monoclinic Bi2O2Se [No. 15] was studied in r2SCAN+D4, where its energy of formation equals -1.0 eV/atom. When Bi2O2Se (I4/mmm) is measured, the formation enthalpy is -437.7 kJ/mol (298 K, temperature dependence of measured decomposition pressure).
monoclinic Pd-Cu-In compound Pd8CuIn2 [No. 12] was studied in GGA-PBEsol, where its bulk modulus equals 173 GPa.
Within MACE-MPA-0 (machine-learned potential), tetragonal Hf-Rh-Au compound Hf2Rh2Au [No. 127] is found to have a shear modulus (Hill average) of 34.00 GPa, a Young's modulus (Hill average) of 94.71 GPa, an elastic constant C11 of 172.0 GPa, an elastic constant C12 of 152.7 GPa, an elastic constant C13 of 125.2 GPa and an elastic constant C33 of 178.4 GPa.
A neutral vacancy on the selenium sublattice (V_Se) (site 3 of 6) in trigonal Ga8TeSe6S [No. 156] (48-atom simulation cell, with respect to the elemental phases) was studied in MACE-MPA-0+D3(BJ) (machine-learned potential) (remark: doubtful), where its defect formation energy equals 2.9 eV.